[vdW-DF3-opt2] LiBaB9O15 (space group R-3c): a = 10.986 angstrom, cell length c = 17.117 angstrom [experimental value: a = 10.964, c = 17.033 Å (293 K, diffraction)]
[r2SCAN+rVV10] orthorhombic potassium perchlorate: a = 8.676 angstrom, length of lattice vector b = 5.550 angstrom, cell length c = 7.136 angstrom [experimental value: a = 8.768, b = 5.624, c = 7.204 Å (120 K, diffraction, on the paper's own axes)]
[PBE+D3] alpha-strontium aluminate: a = 5.182 angstrom, length of lattice vector b = 8.825 angstrom, cell length c = 8.440 angstrom, β = 93.57 degrees [experimental value: a = 8.447, b = 8.816, c = 5.163 Å (diffraction, on the paper's own axes)]
[BLYP] NaCl-type strontium telluride: a = 6.834 angstrom [experimental value: a = 6.66 Å (cF8)]
[LDA] Cu3SbSe3 (space group Pnma): a = 7.841 angstrom, length of lattice vector b = 10.396 angstrom, cell length c = 6.628 angstrom [experimental value: a = 7.981, b = 10.604, c = 6.834 Å (powder, X-ray diffraction, on the paper's own axes)]
[GGA-PBEsol] tetragonal BiOBr (space group P4/nmm): a = 3.907 angstrom, cell length c = 8.298 angstrom [experimental value: a = 3.92, c = 8.09 Å (PbFCl type)]
[revPBE] manganese(II) bromide (MnBr2) (space group P-3m1) (remark: it relaxed far from the starting structure): a = 3.939 angstrom, cell length c = 8.634 angstrom [experimental value: a = 3.868 Å (CdI2 type)]
[revPBE] hexagonal tungsten carbide (space group P-6m2): a = 2.930 angstrom, cell length c = 2.854 angstrom [experimental value: a = 2.9, c = 2.831 Å (hexagonal, MoC type)]
[r2SCAN+rVV10] hcp erbium: a = 3.531 angstrom, cell length c = 5.650 angstrom [experimental value: a = 3.56 Å (hexagonal)]
[revPBE+D3] LiCa3OsO6 (lithium calcium osmium oxide) (space group R-3c): a = 9.236 angstrom, cell length c = 10.698 angstrom [experimental value: a = 9.274, c = 10.78 Å (290 K, diffraction)]
[LDA] B2 thallium chloride: a = 3.694 angstrom [experimental value: a = 3.834 Å (CsCl type, 298 K)]
[GGA-PBE] η-AuSn4 (space group Ccce): a = 6.671 angstrom, length of lattice vector b = 11.913 angstrom, cell length c = 6.631 angstrom [experimental value: a = 6.516 Å (298 K, Bond X-ray diffractometry, on the paper's own axes)]